Simulation summary

ordered Sn0.5Si0.5O2 [I-4m2] | DFT (LDA) | electron band mass 0.32 mₑ
Sr4CuAuBi2 [P4/mmm], 1 + 1 superlattice | DFT-PBEsol | formation enthalpy -0.7 eV per atom
AsTe [Fm-3m] | hybrid DFT (HSE06) | mean density of states in a window of roughly ±0.4 eV centred on EF 0.444 states/eV per atom
Nb2S3 [P21/m] | DFT (r2SCAN) (remark: doubtful: the cell's symmetry or starting geometry may have kept it from a lower structure) | mean density of states in a window of roughly ±0.4 eV centred on EF 0.459 states/eV per atom
HfInN2 [P4/nmm], 2 + 2 superlattice | DFT (r2SCAN) | formation enthalpy -0.8 eV per atom
ZrSnS2TeSe [Pm], 2 + 2 superlattice | r2SCAN+D3(BJ) | mean density of states in a window of roughly ±0.4 eV centred on EF 0.178 states/eV per atom
Cu3Ti-type Cu3Sn | DFT-PBEsol | volume per atom 14 Å3/atom; vs observed: volume 14.05 Å³/atom (diffraction)
LaScPd2In2 [P-3m1] | DFT-PBEsol | volume per atom 22 Å3/atom
Nb4Pt [R-3m] | WC | mean density of states in a window of roughly ±0.4 eV centred on EF 1.040 states/eV per atom
Ta2V [P4/mmm] | PET-OMAD-S (machine-learned potential) | formation enthalpy 0.0 eV per atom
InCl [Fm-3m] | DFT (r2SCAN) | reciprocal of the direction-averaged inverse hole effective mass 0.297 mₑ
In2Ga2N3As [P3m1] | MACE-MPA-0 (machine-learned potential) | volume per atom 17 Å3/atom
CaYSeS [P4/mmm], 1 + 1 superlattice | hybrid DFT (HSE06) | mean density of states in a window of roughly ±0.4 eV centred on EF 0.261 states/eV per atom
RbZnP [P63/mmc] | DFT (r2SCAN) (remark: doubtful) | electron band mass 0.19 mₑ
ordered Ta0.5Nb0.5Al3 [P4/nmm], 2 + 2 superlattice | PET-OMAD-S (machine-learned potential) | incompressibility 119 GPa
LaAuO2 [P63/mmc] | DFT-PBEsol (remark: doubtful) | reciprocal of the direction-averaged inverse hole effective mass 1.382 mₑ